DFT results

Crystal  Space group  expt.  Theory  Bulk modulus B0 [GPa]
HfZr2S5Te  P1  -  PET-OMat-S+D3(BJ) (machine-learned potential)  34
CaCuO2  P4/mmm  bulk modulus = 96 GPa  PET-OMAD-S (machine-learned potential)  130
In5AlAs3Sb3  Amm2  -  SevenNet-l3i5 (machine-learned potential)  40
K2AsOF5  I4mm  -  HSE06  20
Y2CuAl3  P63/mmc  -  PBEsol  86
ZrW2  P6_3/mmc  -  PBEsol  225
Bi2S2Te  R3m  -  PET-OMAD-S+D3(BJ) (machine-learned potential)  46
Mg2CdHgSe4  I-4  -  r2SCAN  50